With r²SCAN+U, we obtain for Ra<sub>2</sub>CrWO<sub>6</sub> [I4/mmm] a volume of 14.5 Å3/atom. With r2SCAN meta-GGA, we obtain for Sr<sub>3</sub>CaB<sub>8</sub>O<sub>16</sub> [P-1] a volume of 11.1 Å3/atom. In the lab, BaMg2Bi2 (P-3m1) shows a volume of 33.63 Å³/atom (diffraction). With r²SCANh, we obtain for BaMg<sub>2</sub>Bi<sub>2</sub> [P-3m1] a volume of 34.1 Å3/atom. With r2SCAN meta-GGA, we obtain for Li4Mg3Hg [R3m] a volume of 19.2 Å3/atom.